Formula	Symmetry	Case	measured	Theory	Remark	Result
orthorhombic Ni2Sc2Si	Immm	-	-	PBEsol	-	calculated energy gap 0.00 eV
rhombohedral SnCaO3	R-3	-	SnCaO3 (Pnma): shear modulus 88 GPa (powder, ultrasonic interferometry)	r2SCAN+rVV10	-	modulus of rigidity (G) 62 GPa; Young's modulus E 162 GPa
triclinic CdAg2GeTeSe3	P1	carriers: holes	-	HSE06 with spin-orbit coupling where it matters, at 300 K	-	density of states effective mass of holes calculated with the HSE06 hybrid functional 0.52 m₀
rhombohedral Al3O3N	R-3m	Na_i defect	-	r²SCAN	-	Δμ_tot of the cell upon incorporation of a single Na atom 0.00 Bohr magnetons
Sr2CaMoO6	P21/c	-	-	r²SCAN	-	ρ_calc 4.90 g/cm^3; decomposition energy ΔE_d (compound minus competing phases) -21 meV/atom; E_coh 5.77 eV/atom
tetragonal AuRh2La2	P4/mbm	-	-	r²SCAN	-	modulus of rigidity (G) 21 GPa; Young's modulus E 58 GPa
WO3	R3c	-	WO3 (phase not stated): band gap 2.6 eV (direct)	r²SCAN	-	calculated energy gap 2.63 eV
Ra3SrTi4O12	I4mm	-	-	G0W0 from r2SCAN	-	calculated electronic energy gap E_g in the G0W0 approximation 3.58 eV
rhombohedral Ni2Ba2Si(0001) slab	R-3m	sites: 1	-	RPA, on RPBE's structures	-	E_ads(H) from the RPA -0.68 eV
monoclinic Nb2ZrC3	C2/m	-	-	r²SCAN	-	E_f -0.77 eV/atom
boron subarsenide (B6As)	-	(01-12) facet	-	HSE06, as a correction to r2SCAN+rVV10	-	HSE06 ionization potential 6.46 eV; HSE06 electron affinity 3.06 eV
A-type Y2O3	-	-	-	r²SCAN	-	self-trapped electron level depth 1.36 eV; self-trapping energy E_ST for electrons 0.30 eV; self-trapping energy E_ST of an electron polaron on a metal or metalloid atom 0.30 eV
Ba3Nb5O15	P4/mbm	-	-	r²SCAN	-	ρ_calc 5.82 g/cm^3; decomposition energy ΔE_d (compound minus competing phases) 1 meV/atom; E_coh 6.64 eV/atom; N(E_F) 0.11 per eV per atom
orthorhombic SiSe	Pmna	-	-	r2SCAN+rVV10	-	ρ_calc 3.35 g/cm^3; decomposition energy ΔE_d (compound minus competing phases) 66 meV/atom; E_coh 4.07 eV/atom
monoclinic Co6Fe(010) slab	C2/m	-	-	r²SCAN	-	r2SCAN-calculated energy of nondissociative adsorption of N2 -0.31 eV
HfZrO4	P-4m2	interstitial Mg	-	r2SCAN, against HSE06's band edges	-	donor CTL below the CB minimum 0.77 eV; deepest defect level measured from the nearest band edge 0.77 eV
monoclinic BaAs2O6	C2/c	-	-	HSE06	-	calculated energy gap 4.97 eV
Ba7Cd(O2)8	Cm	no spin	-	PBE0	-	E_f -1.72 eV/atom
trigonal SnSb4Te7	P-3m1	-	-	optB86b-vdW	-	calculated energy gap 0.00 eV
tetragonal Ga2ZnS4(001) slab	P-42m	-	-	r2SCAN+rVV10	about 1.0 eV more on a face of like energy	CBM depth below vacuum (semi-local functional) 3.56 eV; E_vac − E_VBM (semilocal DFT) 6.14 eV
rhombohedral SnNiO3	R-3	V_O^{0} defect, O-rich	-	r2SCAN+U	-	ΔE_f 4.39 eV
monoclinic BaV2O10As2	Cc	-	-	r2SCAN+U	-	E_f -2.20 eV/atom
cubic ZnCd7Te8	F-43m	Tl_Cd defect	-	r2SCAN+rVV10, against HSE06's band edges	-	donor CTL below the CB minimum 0.61 eV; deepest defect level measured from the nearest band edge 0.61 eV; defect emission peak energy 0.73 eV; classical carrier capture barrier ΔE_b 0.49 eV
LiBi9Si6O26	P3	-	-	r²SCAN	-	cell volume per atom 13.7 Å3/atom
Li2ZrS3	C2/m	-	-	r2SCAN+rVV10	-	E_f -1.75 eV/atom
orthorhombic PdGeS	Pca2_1	-	-	r2SCAN+rVV10	-	bulk modulus 125 GPa
rhombohedral BiZn2FeTi2P6O24	R3	-	-	r2SCAN+U	-	bulk modulus 113 GPa
cubic HgMg3Te4	P-43m	P_Te defect	-	the study of a defect (r2SCAN+rVV10, along one configuration coordinate)	-	full width at half maximum of the defect emission at 300 K 0.32 eV; total Huang-Rhys (HR) factor of the defect centre 11.1
tetragonal BeCu2SiTe4	I-42m	-	-	the study of doping limits (r2SCAN+rVV10, against HSE06's band edges)	-	n-type Fermi-level limit below E_C 0.71 eV; E_F − E_V at the p-type doping limit -0.24 eV
Mn2RuGe5	P-4n2	-	-	r²SCAN	-	mean energy for a set of vacant lattice sites 0.53 eV
orthorhombic SnCu2SeS2	Cmc2_1	-	-	r2SCAN+rVV10	-	total magnetic moment per atom 0.00 μB per atom
rhombohedral Ga2Ta5C3(10-11) slab	R-3m	-	-	r²SCAN	-	surface energy γ 2.40 J/m2